We ran DFT-PBEsol on orthorhombic copper germanium selenide and found that its cell volume per atom is 21.1 Å^3/atom. Experimentally, Cu2GeSe3 (Cc) has a volume of 21.48 Å³/atom (293 K, diffraction).